tetragonal Sr2MgZnBi4 in I-4m2 | r²SCAN+rVV10 | volume: 30 A^3/atom
Tl3Ca2CeSe6 in C2/m | r²SCAN+rVV10 | volume: 29 A^3/atom
Li2Pr2Ge3 in Cmcm | DFT (r2SCAN) | volume: 21 A^3/atom; vs experiment: volume 20.53 Å³/atom (200 K, diffraction)
tetragonal Hf4RuCu in P4/mmm | DFT (r2SCAN) | volume: 19 A^3/atom
bayerite Al(OH)3 | r²SCAN+rVV10 | volume: 7 A^3/atom
monoclinic Cu3As4O6F6 in Cm | DFT (r2SCAN) | volume: 13 A^3/atom
tetragonal Cs2KCd2Cl7 in I4/mmm | r²SCAN+rVV10 | volume: 30 A^3/atom
triclinic Ba2HgCrO6 in P-1 | DFT (r2SCAN) | volume: 18 A^3/atom
cubic Y12Ni6Pt in Im-3 | DFT (r2SCAN) | volume: 23 A^3/atom
C27H24FeN2 in P1 | r²SCAN+rVV10 | volume: 9 A^3/atom
monoclinic U2HfSe6 in C2/m | r²SCAN+rVV10 | volume: 29 A^3/atom
tetragonal LaRhCuGaSn in P4/nmm | DFT (r2SCAN) | volume: 20 A^3/atom
tetragonal Mg3HfPd12 in P4/mmm | DFT (r2SCAN) | volume: 15 A^3/atom
tetragonal Zr2Pt9Sn in P4/mmm | DFT (r2SCAN) | volume: 16 A^3/atom
Co3S8 in R-3 | DFT (r2SCAN) | volume: 15 A^3/atom
CaMgSc4S8 in R3m | DFT (r2SCAN) | volume: 23 A^3/atom
Ti2Al6Si in C2/m | DFT (r2SCAN) | volume: 16 A^3/atom
Cs2NaMoF6 in Fm-3m | r²SCAN+U | volume: 17 A^3/atom
hexagonal Y2Au3Zn6 in P-62m | DFT (r2SCAN) | volume: 19 A^3/atom
BaTh2NpN5 in Immm | DFT (r2SCAN) | volume: 18 A^3/atom
orthorhombic PdPt2As in Cmcm | DFT (r2SCAN) | volume: 16 A^3/atom
monoclinic NaHIBr in Cm | r²SCAN+rVV10 | volume: 28 A^3/atom
hexagonal V4SiC2S in P-6m2 | DFT (r2SCAN) | volume: 11 A^3/atom
orthorhombic HfVCr in Imma | DFT (r2SCAN) | volume: 16 A^3/atom